## ordered In0.5Al0.5P (P-6m2)
optB88-vdW results
avg. Fermi velocity v_F: 3.620 10⁵ m/s

## B2 CuPd (Pm-3m), -2% (001) biaxial strain
revPBE results
avg. Fermi velocity v_F: 3.669 10⁵ m/s
E_strained − E_unstrained: 2.906 meV atom⁻¹

## L12 FeNi3 (Pm-3m), +1% uniaxial strain along [001]
WC results
remark: doubtful
avg. Fermi velocity v_F: 3.163 10⁵ m/s

## HfN (P63/mmc), -3% biaxial strain in the (0001) plane, other dimensions held
DFT (PBEsol) results
remark: doubtful
avg. Fermi velocity v_F: 5.296 10⁵ m/s

## α-Mg
r2SCAN meta-GGA results
remark: doubtful
avg. Fermi velocity v_F: 9.245 10⁵ m/s

## L11 NiCu (R-3m), -2.4% axial strain in the [1-100] direction
TPSS results
avg. Fermi velocity v_F: 3.772 10⁵ m/s

## half-Heusler ErNiSb, -0.75% (001) biaxial strain
DFT (PBEsol) results
avg. Fermi velocity v_F: 0.520 10⁵ m/s
spin polarisation in the vicinity of the Fermi level: -92.55 %
maximum atom-resolved spin moment: 2.632 μ_B
direction-averaged in-plane stress σ_ip (positive for tension): -1.589 GPa

## Co1 Fe1 (Pm-3m), lattice parameters set to FePd values
DFT (PBEsol) results
avg. Fermi velocity v_F: 4.360 10⁵ m/s
maximum atom-resolved spin moment: 2.957 μ_B
lab value: unstrained Co1 Fe1 (Pm-3m): ordered moment 2.9 μB (for Fe, ordered alloy, neutron diffraction and magnetometer)

## Cl1 Sb1 Si1 (P3m1)
DFT-LDA results
avg. Fermi velocity v_F: 4.453 10⁵ m/s

## FeCoCu (P3m1)
DFT (PBEsol) results
avg. Fermi velocity v_F: 2.679 10⁵ m/s

## As1 Br1 Hg2 (R3m)
DFT-LDA results
remark: doubtful
avg. Fermi velocity v_F: 3.425 10⁵ m/s

## simple cubic Sb, external pressure of 1 GPa
r2SCAN meta-GGA results
avg. Fermi velocity v_F: 16.73 10⁵ m/s
shear modulus (VRH average): 28.18 GPa
Hill-averaged Young's modulus: 74.39 GPa
elastic modulus C11: 163.5 GPa
elastic modulus C12: 21.45 GPa
elastic modulus C44: 13.44 GPa
lab value: Sb (R-3m) at ambient pressure: shear modulus 20.6 GPa, Young's modulus 78 GPa (293 K)

## Se2 Zr1 (Fm-3m)
DFT-LDA results
avg. Fermi velocity v_F: 3.458 10⁵ m/s

## GePbCSn (Pmm2), at 4.5 GPa
MS2 results
remark: doubtful
avg. Fermi velocity v_F: 7.809 10⁵ m/s

## Ga1 In1 N1 Sb1 (P3m1), +0.5% (0001) biaxial strain
DFT (PBEsol) results
remark: doubtful
avg. Fermi velocity v_F: 4.305 10⁵ m/s

## Cu1 Li1 Ni1 Ti1 (P4mm)
PW91 results
avg. Fermi velocity v_F: 3.281 10⁵ m/s

## Mn1 Te1 (P6_3/mmc), +3% biaxial strain parallel to (11-20), zero out-of-plane strain
DFT (PBEsol) results
avg. Fermi velocity v_F: 3.234 10⁵ m/s
maximum atom-resolved spin moment: 3.760 μ_B
E_strained − E_unstrained: 8.637 meV atom⁻¹
direction-averaged in-plane stress σ_ip (positive for tension): 2.646 GPa
lab value: Mn1 Te1 (P63/mmc): ordered moment 4.62 μB (for Mn, at 2 K, by neutron diffraction, on a single crystal)

## YPb3 (Pm-3m)
vdW-DF-cx results
remark: doubtful
avg. Fermi velocity v_F: 6.437 10⁵ m/s

## Se2 V1 (P-3m1)
r2SCAN+rVV10 results
remark: not the ground state; doubtful
avg. Fermi velocity v_F: 1.899 10⁵ m/s

## B11 TiAg (P4/nmm), +1.5% (001) biaxial strain
r2SCAN meta-GGA results
remark: doubtful
avg. Fermi velocity v_F: 3.168 10⁵ m/s

## B1 N2 Sc1 (P-6m2)
r2SCAN+rVV10 results
avg. Fermi velocity v_F: 2.108 10⁵ m/s

## ordered HfSi0.5Ge0.5 (Pmmm)
DFT (PBE) results
remark: doubtful
avg. Fermi velocity v_F: 4.818 10⁵ m/s

## PdCoOS (R3m), -2% biaxial strain in the (11-20) plane
DFT (PBEsol) results
avg. Fermi velocity v_F: 3.066 10⁵ m/s
E_strained − E_unstrained: 11.78 meV atom⁻¹
direction-averaged in-plane stress σ_ip (positive for tension): -7.675 GPa

## Be1 Co2 Ti1 (Fm-3m), +2.25% (110) biaxial strain
DFT (PBEsol) results
avg. Fermi velocity v_F: 3.243 10⁵ m/s
E_strained − E_unstrained: 11.67 meV atom⁻¹
direction-averaged in-plane stress σ_ip (positive for tension): 7.885 GPa

## NbP (P63/mmc), started as NiAs type
DFT (PBEsol) results
remark: doubtful
avg. Fermi velocity v_F: 3.045 10⁵ m/s

## Ag1 Au1 Pt2 (P2/m)
DFT (PBEsol) results
remark: doubtful
avg. Fermi velocity v_F: 6.227 10⁵ m/s

## Ce2TeS (P4/mmm), -0.5% biaxial strain in the (100) plane
DFT (PBEsol) results
avg. Fermi velocity v_F: 1.013 10⁵ m/s
maximum atom-resolved spin moment: 0.660 μ_B
E_strained − E_unstrained: 0.522 meV atom⁻¹
direction-averaged in-plane stress σ_ip (positive for tension): -0.667 GPa

## Heusler MnCo2Sb (Fm-3m)
DFT (PBEsol) results
avg. Fermi velocity v_F: 3.526 10⁵ m/s
shear modulus (VRH average): 75.79 GPa
Hill-averaged Young's modulus: 199.2 GPa
elastic modulus C11: 237.5 GPa
elastic modulus C12: 149.8 GPa
elastic modulus C44: 109.3 GPa

## Ag3 Mn1 (Pmm2)
DFT (PBEsol) results
remark: doubtful
avg. Fermi velocity v_F: 5.305 10⁵ m/s

## ZrN (P63/mmc), -1.5% biaxial strain in the (0001) plane
DFT-LDA results
remark: doubtful
avg. Fermi velocity v_F: 4.970 10⁵ m/s

## In1 Li2 Mg1 (Fm-3m), external pressure of 2 GPa
DFT (PBEsol) results
remark: doubtful
avg. Fermi velocity v_F: 10.21 10⁵ m/s

## Ag2 Cu1 Sn1 (P3m1)
SCAN results
avg. Fermi velocity v_F: 9.725 10⁵ m/s